First-principles data

Calculations on triclinic GaVO<sub>3</sub> (space group P-1) with r2SCAN+U yield an average volume per atom of 10.9 Å³/atom.

With r2SCAN+U, we obtain for olivine LiNiAsO<sub>4</sub> an average volume per atom of 10.6 Å³/atom.

Calculations on orthorhombic LuPd<sub>2</sub>Cu<sub>2</sub> (space group Cmmm) with PBEsol yield an average volume per atom of 14.8 Å³/atom.

Calculations on orthorhombic NdBiTeO<sub>6</sub> (space group P2<sub>1</sub>2<sub>1</sub>2<sub>1</sub>) with r²SCAN yield an average volume per atom of 14.5 Å³/atom.

Calculations on Hf2ZrO3N2 (space group Cmcm) with r²SCAN yield an average volume per atom of 14.1 Å³/atom.

With r²SCAN, we obtain for cubic sodium orthoniobate (Na<sub>3</sub>NbO<sub>4</sub>) (space group I-43m) an average volume per atom of 12.1 Å³/atom. Measurements on Na3NbO4 (C2/m) find a volume of 12.16 Å³/atom (20 K, diffraction).

Calculations on orthorhombic Ta<sub>2</sub>WB<sub>4</sub> (space group Imm2) with PBEsol yield an average volume per atom of 9.9 Å³/atom.

Calculations on rhombohedral InSiSe<sub>3</sub> (space group R-3) with rev-vdW-DF2 yield an average volume per atom of 25.1 Å³/atom.